Mg6NiO8 (space group Fm-3m, No. 225) by MACE-MPA-0+D3(BJ) (machine-learned potential) => polycrystalline longitudinal elastic wave velocity vl 8.322 km/s, polycrystalline transverse sound velocity 4.850 km/s, Debye temperature ΘD from the average sound velocity 747.7 K
Zr3Al2O (space group P4_132, No. 213) by SevenNet-0 (machine-learned potential) => polycrystalline longitudinal elastic wave velocity vl 6.313 km/s, polycrystalline transverse sound velocity 3.061 km/s, Debye temperature ΘD from the average sound velocity 399.9 K
NiPt7Al4 (space group Pm, No. 6) by PBEsol => polycrystalline longitudinal elastic wave velocity vl 4.546 km/s, polycrystalline transverse sound velocity 2.088 km/s, Debye temperature ΘD from the average sound velocity 290.2 K
Mg2Y2Ag3Au (space group I4mm, No. 107) by PBEsol => polycrystalline longitudinal elastic wave velocity vl 3.828 km/s, polycrystalline transverse sound velocity 1.938 km/s, Debye temperature ΘD from the average sound velocity 236.8 K
Ta12SnAu3 (space group Fm-3, No. 202) by PBEsol => polycrystalline longitudinal elastic wave velocity vl 4.393 km/s, polycrystalline transverse sound velocity 2.296 km/s, Debye temperature ΘD from the average sound velocity 294.1 K
Hf2ScPt2Ag3 (space group Amm2, No. 38) by PBEsol => polycrystalline longitudinal elastic wave velocity vl 4.049 km/s, polycrystalline transverse sound velocity 2.098 km/s, Debye temperature ΘD from the average sound velocity 264.7 K
Ir4BiAs3S4 (space group R3, No. 146) by PBEsol => polycrystalline longitudinal elastic wave velocity vl 5.362 km/s, polycrystalline transverse sound velocity 3.089 km/s, Debye temperature ΘD from the average sound velocity 398.1 K
zinc-blende MgSe by PET-OMat-S (machine-learned potential) => polycrystalline longitudinal elastic wave velocity vl 4.557 km/s, polycrystalline transverse sound velocity 2.209 km/s, Debye temperature ΘD from the average sound velocity 246.4 K
zinc-blende MgS by HSE06 => polycrystalline longitudinal elastic wave velocity vl 6.519 km/s, polycrystalline transverse sound velocity 3.199 km/s, Debye temperature ΘD from the average sound velocity 377.8 K
Rb2ReI6 (space group Fm-3m, No. 225) by SevenNet-l3i5+D3(BJ) (machine-learned potential) (remark: not the ground state) => polycrystalline longitudinal elastic wave velocity vl 1.981 km/s, polycrystalline transverse sound velocity 0.997 km/s, Debye temperature ΘD from the average sound velocity 98.43 K
Ni5Pd3Cu4Sn4 (space group Pmmm) by PBEsol => polycrystalline longitudinal elastic wave velocity vl 4.823 km/s, polycrystalline transverse sound velocity 2.250 km/s, Debye temperature ΘD from the average sound velocity 315.1 K
SrPdIn2Ga2 (space group Cmc2_1, No. 36) by HSE06 => polycrystalline longitudinal elastic wave velocity vl 3.603 km/s, polycrystalline transverse sound velocity 1.956 km/s, Debye temperature ΘD from the average sound velocity 230.0 K
V6FeIr (space group Pm-3, No. 200) by PET-OMat-S (machine-learned potential) => polycrystalline longitudinal elastic wave velocity vl 6.386 km/s, polycrystalline transverse sound velocity 3.415 km/s, Debye temperature ΘD from the average sound velocity 481.1 K
PtCo3Ni (space group Cm) by PBEsol => polycrystalline longitudinal elastic wave velocity vl 5.701 km/s, polycrystalline transverse sound velocity 3.078 km/s, Debye temperature ΘD from the average sound velocity 451.2 K
NbW2Rh3Al6 (space group Cmmm, No. 65) by HSE06 => polycrystalline longitudinal elastic wave velocity vl 5.683 km/s, polycrystalline transverse sound velocity 2.891 km/s, Debye temperature ΘD from the average sound velocity 396.6 K
BaPo (space group Fm-3m) by PET-MAD-S 1.6 (machine-learned potential) => polycrystalline longitudinal elastic wave velocity vl 2.862 km/s, polycrystalline transverse sound velocity 1.608 km/s, Debye temperature ΘD from the average sound velocity 149.0 K
InAl2Ga2Sb5 (space group Imm2, No. 44) by MACE-MPA-0+D3(BJ) (machine-learned potential) => polycrystalline longitudinal elastic wave velocity vl 4.106 km/s, polycrystalline transverse sound velocity 2.160 km/s, Debye temperature ΘD from the average sound velocity 231.8 K
Mg2Si (space group Fm-3m) by r2SCAN => polycrystalline longitudinal elastic wave velocity vl 7.980 km/s, polycrystalline transverse sound velocity 5.071 km/s, Debye temperature ΘD from the average sound velocity 600.6 K; vs measured: Debye temperature 578 K (from elastic constants, from measured elastic constants)
MnAuZn2 (space group I-4m2) by PBEsol => polycrystalline longitudinal elastic wave velocity vl 3.991 km/s, polycrystalline transverse sound velocity 1.806 km/s, Debye temperature ΘD from the average sound velocity 249.1 K
CoGe2 (space group Fm-3m, No. 225) by PET-OMat-S (machine-learned potential) => polycrystalline longitudinal elastic wave velocity vl 5.023 km/s, polycrystalline transverse sound velocity 2.443 km/s, Debye temperature ΘD from the average sound velocity 330.9 K
RuRhCoAl (space group P3m1, No. 156) by PBEsol => polycrystalline longitudinal elastic wave velocity vl 6.399 km/s, polycrystalline transverse sound velocity 3.514 km/s, Debye temperature ΘD from the average sound velocity 497.0 K
Ti3Se (space group Pm-3n, No. 223) by PET-OMat-S (machine-learned potential) => polycrystalline longitudinal elastic wave velocity vl 4.906 km/s, polycrystalline transverse sound velocity 2.285 km/s, Debye temperature ΘD from the average sound velocity 305.0 K
Mn2IrPtSn2 (space group P-4m2, No. 115) by r2SCAN => polycrystalline longitudinal elastic wave velocity vl 4.018 km/s, polycrystalline transverse sound velocity 1.821 km/s, Debye temperature ΘD from the average sound velocity 226.3 K
V2FePt3 (space group Cmmm) by PBEsol (remark: not the ground state) => polycrystalline longitudinal elastic wave velocity vl 5.300 km/s, polycrystalline transverse sound velocity 3.030 km/s, Debye temperature ΘD from the average sound velocity 420.5 K
LaLuRh5B4 (space group Fmm2, No. 42) by PBEsol => polycrystalline longitudinal elastic wave velocity vl 5.701 km/s, polycrystalline transverse sound velocity 3.020 km/s, Debye temperature ΘD from the average sound velocity 422.2 K
Mn3ReAl2 (space group Amm2, No. 38) by PBEsol (remark: doubtful: it relaxed to a cell whose proportions differ from the given one's by over 8%) => polycrystalline longitudinal elastic wave velocity vl 6.708 km/s, polycrystalline transverse sound velocity 3.853 km/s, Debye temperature ΘD from the average sound velocity 556.1 K
rock-salt SnSe (space group Fm-3m, No. 225) by PET-MAD-S 1.6 (machine-learned potential) => polycrystalline longitudinal elastic wave velocity vl 3.769 km/s, polycrystalline transverse sound velocity 2.083 km/s, Debye temperature ΘD from the average sound velocity 229.2 K; vs measured: SnSe (Pnma): transverse speed of sound 1250 m/s, or 1.25 km/s (ultrasonic pulse echo), Debye temperature 141 K (from elastic constants, ultrasonic pulse echo); SnSe (α, Pnma): longitudinal speed of sound 2717 m/s
Ni3Pt3Al2 (space group Fmmm, No. 69) by r2SCAN => polycrystalline longitudinal elastic wave velocity vl 5.289 km/s, polycrystalline transverse sound velocity 2.880 km/s, Debye temperature ΘD from the average sound velocity 406.7 K
TiRhP (space group F-43m, No. 216) by PET-OMAD-S (machine-learned potential) => polycrystalline longitudinal elastic wave velocity vl 6.500 km/s, polycrystalline transverse sound velocity 3.153 km/s, Debye temperature ΘD from the average sound velocity 424.1 K
Al3GaSbAs3 (space group R3m, No. 160) by PET-MAD-S 1.6 (machine-learned potential) => polycrystalline longitudinal elastic wave velocity vl 5.115 km/s, polycrystalline transverse sound velocity 2.940 km/s, Debye temperature ΘD from the average sound velocity 334.9 K
NaAg3ZrS4 (space group P-43m, No. 215) by r2SCAN => polycrystalline longitudinal elastic wave velocity vl 3.563 km/s
Zr2TaNb3N2 (space group Imma, No. 74) by PBEsol => polycrystalline longitudinal elastic wave velocity vl 5.755 km/s, polycrystalline transverse sound velocity 2.809 km/s, Debye temperature ΘD from the average sound velocity 380.9 K